Calculated properties

SrTi(BO3)2 (space group R-3) by HSE06, of the electrons alone, at long wavelengths -> birefringence Δn 0.192, refractive index n 1.857
Tl2PtSiS4 (space group I4/mcm) by r2SCAN+rVV10 -> largest principal effective mass of holes 0.862 m0, splitting between the top two valence bands at the VBM 0.51 eV, average effective mass of the heavier carrier 0.51 m0, electron–hole directional contrast 18.1
half-Heusler LiZnN by r²SCAN -> high-frequency dielectric constant ε∞ (r2SCAN) 6.59
TaSbO4 (space group Pna21) by r²SCAN -> calculated density 7.49 g/cc, energy relative to competing phases -35 meV atom⁻¹, cohesive energy 6.07 eV atom⁻¹; vs measured: density 7.5 g/cm³ (stibiotantalite)
Na3BO3 (space group Pnnm) by r2SCAN, of the electrons alone, at long wavelengths -> refractive index n 1.538, birefringence Δn 0.063
Ca5Zn4Ga (space group P4/mmm) by r²SCAN -> photon-energy span of the hyperbolic band 0.00 eV, C* 5, L* value 78, a* value -3, b* -4, minimum principal-axis plasma energy ħω_p,min 5.35 eV
NaPdH (space group P4/mmm) by r²SCAN -> volume 13.8 Å³ per atom
BaPbTi2O6 (space group Amm2) by r²SCAN -> total magnetic moment per atom 0.00 μB per atom
Al2BC (space group R-3m) by r²SCAN -> calculated density 2.48 g/cc, energy relative to competing phases 386 meV atom⁻¹, cohesive energy 5.06 eV atom⁻¹, DOS at EF 0.10 per eV per atom
ZnBeSe2 (space group Cm) by a calculation of effective masses (r2SCAN on HSE06's structure, without spin-orbit coupling) -> smallest principal effective mass of holes 0.23 m0, largest principal effective mass of holes 4.13 m0, splitting between the top two valence bands at the VBM 0.15 eV, closest approach in energy of the next band to the lowest conduction band in the vicinity of the CBM 0.50 eV, smallest energy separation to the next band among states near the valence band maximum 0.08 eV
LaPt2Si2 (space group P4/nmm) by r²SCAN -> volume 18.3 Å³ per atom
CuGaAl (space group F-43m) by r²SCAN -> formation enthalpy -0.17 eV atom⁻¹
CsSiI3 (space group R3m) by r2SCAN+rVV10 -> total magnetic moment per atom 0.00 μB per atom
Th5In3 (space group I4/mcm) by r²SCAN -> total magnetic moment per atom 0.34 μB per atom
Tb3Pd4In (space group Im-3m) by r²SCAN (remark: 4f moments left out) -> total magnetic moment per atom 0.00 μB per atom
KLiS (space group P4/nmm) by r2SCAN+rVV10 -> formation enthalpy -1.44 eV atom⁻¹
CsNH2 (space group P21/m) by r2SCAN+D3 -> total magnetic moment per atom 0.00 μB per atom
InVSe2 (space group P-6m2) by r2SCAN+rVV10 -> calculated density 6.12 g/cc, cohesive energy 3.94 eV atom⁻¹, DOS at EF 0.505 per eV per atom
SrCu2Si2 (space group I4/mmm) by r²SCAN -> total solar absorptance of a smooth, flat surface 44 %, LSPR quality factor −ε′/ε″ (λ = 800 nm) 0.72, reflectance R at λ = 800 nm 59 %, luminous transmittance in daylight (10 nm film) 43 %, polarised reflectance contrast ΔR at 800 nm 25 points, plasma frequency anisotropy ωp,mid/ωp,max along the principal axes 0.84
columbite IrO2 by r²SCAN -> total solar absorptance of a smooth, flat surface 64 %, luminous transmittance in daylight (200 nm film) 0.0 %
KLi5Se3 (space group P3m1) by r²SCAN -> high-frequency dielectric constant 4.26
Cs2SnICl3 (space group Cm) by r2SCAN+rVV10 -> total magnetic moment per atom 0.00 μB per atom
LaOI (space group R-3m) by HSE06 -> calculated bandgap 3.34 eV; vs measured: LaOI (P4/nmm): band gap 4.82 eV (powder, diffuse reflectance)
CsKTlAsS3 (space group P1) by HSE06 -> calculated Eg (direct) 3.08 eV
MgCuAs (space group P4/nmm) by r²SCAN -> total magnetic moment per atom 0.00 μB per atom
antiperovskite Mn3PdN (space group Pm-3m) by r²SCAN -> formation enthalpy -0.55 eV atom⁻¹
SrCdTl2 (space group P4/mmm), wavelength: 532, thickness: 10 by PBEsol, for the best-conducting or the mean polarisation -> first plasmon energy Ep (best-conducting or mean polarisation) 9.49 eV
KRa3F6 (space group R-3m) by r²SCAN -> total magnetic moment per atom 0.00 μB per atom
PbSiO4 (space group I41/amd) by HSE06 -> volume 11.5 Å³ per atom
PtSnSe (space group Pca21) by HSE06 -> calculated bandgap 0.65 eV
Rb2Pd(CN)4 (space group P-1) by HSE06 -> formation enthalpy -0.15 eV atom⁻¹
Ti2Ir2ZnSn2 (space group R3m) by r²SCAN -> total magnetic moment per atom 0.00 μB per atom